1. O4 Ti1 Zr1 (Cmmm, No. 65): SevenNet-0 (machine-learned potential) mean atomic volume 12.0 Å³/atom
2. Al1 Cu2 In1 O4 (P-3m1, No. 164): DFT (PBEsol) mean atomic volume 12.0 Å³/atom
3. bcc gold: DFT (PBE) mean atomic volume 17.9 Å³/atom [lab value: Au (Fm-3m): volume = 16.88 Å³/atom (293 K, diffraction)]
4. δ2-molybdenum mononitride: DFT (PBE) mean atomic volume 10.1 Å³/atom [lab value: MoN (P63mc): volume = 10.01 Å³/atom (diffraction)]
5. Sb2Te3 (R-3m): PBE+D4 mean atomic volume 31.4 Å³/atom [lab value: volume = 31.97 Å³/atom (302 K, diffraction)]
6. Ag2 Cd1 Tl1 (Pmm2, No. 25), -3% [100] uniaxial strain: PET-MAD-S 1.6 (machine-learned potential) mean atomic volume 20.4 Å³/atom
7. Ca2 O6 Pb1 Zr1 (Fm-3m, No. 225): MACE-MPA-0 (machine-learned potential) mean atomic volume 14.9 Å³/atom
8. ceria (CeO2), +2% [110] uniaxial strain: DFT (PBE) mean atomic volume 13.7 Å³/atom [lab value: unstrained CeO2 (Fm-3m): volume = 13.18 Å³/atom (298 K, diffraction)]